Crystal  Space group  System  Functional  Remark  Ionisation energy [eV]  measured
MgMnN2  I-42d  (110) surface, 6.4 Å film  RPBE  doubtful  3.62  -
orthorhombic O4 Si1 Sn1(110) slab  C222_1, orthorhombic  10.2 Å slab  PBE+D3  -  8.58  -
LiPO2H2  C2/m  sheet, 1 layer  HSE06@PBE  -  7.49  -
orthorhombic Ge1 O4 Si1(100) slab  Cmmm, orthorhombic  12.1 Å slab  DFT (r2SCAN)  -  8.44  -
tetragonal HfZrO4 (hafnium zirconate)  I-4m2, tetragonal  (100) facet, 8.0 Å slab  vdW-DF-C09  -  6.66  -
cubic disilver oxide(111) slab  -  8.1 Å slab  DFT (PBEsol)  -  5.13  -
tetragonal zirconium(IV) oxide(100) slab  -  5.4 Å slab  PBE0@PBE  -  6.25  -
rhombohedral Al2 Ga1 In2 P5(11-20) slab  R3m, rhombohedral  8.0 Å slab  revPBE+D3(BJ)  -  5.57  -
1T-stannic selenide  -  two-dimensional (2D) nanosheet, layer count 2  DFT (LDA)  -  6.14  -
orthorhombic BiSeCl (bismuth selenide chloride)  Pnma, orthorhombic  (001) facet, 11.7 Å slab  DFT (LDA)  -  6.27  -
NiWO4  P2/c  (001) surface, 9.8 Å film  DFT (r2SCAN)  -  6.89  -
monoclinic Hf2 S3 Se3 Sn1  Cm, monoclinic  two-dimensional (2D) nanosheet, thickness 1 layer  PBE+D3(BJ)  -  5.87  -
orthorhombic C2 Si1 Zr1(010) slab  Pmc2_1, orthorhombic  6.2 Å slab  DFT (PBEsol)  -  3.87  -
cubic Cu2O (red copper oxide)  Pn-3m, cubic  (111) facet, 7.3 Å slab  revPBE  -  4.62  ionisation energy = 5.78 eV ((111) face, 90 K, 6 eV laser photoemission)
AlN  P-6m2  sheet, 1 layer  DFT (PBE)  -  5.32  AlN (P63mc): ionisation energy = 9.5 eV (air-exposed epitaxial film, unchanged after sputter and anneal, synchrotron ARUPS)
trigonal Hg1 S1 Te1 Zn1(11-20) slab  P3m1, trigonal  4.3 Å slab  PBE+D3  -  5.76  -
ScYN2  -  (11-20) film, about 8 Å thick, with Al for the outermost Sc  hybrid DFT (HSE06)  -  3.98  -
cubic F1 Hf1 N1(110) slab  F-43m, cubic  5.4 Å slab  AM05  -  4.77  -
trigonal Al2 As3 B1(11-20) slab  P3m1, trigonal  3.8 Å slab  DFT (PBEsol)  -  5.49  -
orthorhombic tridymite (silicon(IV) oxide)  C222_1, orthorhombic  (110) facet, 4.4 Å slab  HSE06@PBE  -  9.74  SiO2 (amorphous): ionisation energy = 9.4 eV
rhombohedral Cd2 S1 Se1(11-20) slab  R3m, rhombohedral  4.2 Å slab  HSE06@PBE  -  6.41  -
rock-salt CaSe  Fm-3m  (110) surface, 6.2 Å film  DFT (LDA)  -  4.04  -
GeSe (germanium(II) selenide)  -  two-dimensional (2D) nanosheet  DFT (PBEsol)  -  4.32  -
MgZn2O3  Immm  (001) surface, 18.0 Å film  HSE06@PBE  -  7.13  -